Calculated properties

HSE06 predicts that wurtzstannite copper zinc tin sulfide has a calculated least direct gap of 1.34 eV, a calculated band gap with spin-orbit coupling of 1.34 eV, a density of 4.51 g/cm³ and an energy above competing phases of 7 meV/atom. In the lab, Cu2ZnSnS4 (kesterite, I-4) shows a density of 4.56 g/cm³. r2SCAN+rVV10 predicts that Ba3Ge2N2 (P21/m, monoclinic) has a volume of 25.6 Å³ per atom. In the lab, it shows a volume of 25.83 Å³/atom (diffraction).